## La$_{12}$Y$_{11}$InO$_{48}$ [Cm, No. 8]
DFT (r2SCAN) results
G: 56 GPa
tensile modulus: 149 GPa

## mercury telluride [P3$_{2}$21, No. 154]
r2SCAN+rVV10 results
G: 14 GPa
tensile modulus: 36 GPa
experiment: HgTe (F-43m): shear modulus 14.7 GPa, Young's modulus 39.4 GPa (290 K, Hill average from single-crystal stiffnesses)

## cubic hafnium pyrovanadate [Pa$\bar{3}$, No. 205]
DFT (r2SCAN) results
G: 34 GPa
tensile modulus: 89 GPa
experiment: HfV2O7 (Pa-3): Young's modulus 73 GPa (film, nanoindentation)

## BaNb2O6 [Pbam]
DFT (r2SCAN) results
G: 61 GPa
tensile modulus: 158 GPa